Calculated properties

beta-antimony sesquioxide
functional: DFT (PBEsol)
atomic volume: 16.4 Å³ per atom
experimental value: volume = 16.50 Å³/atom (diffraction)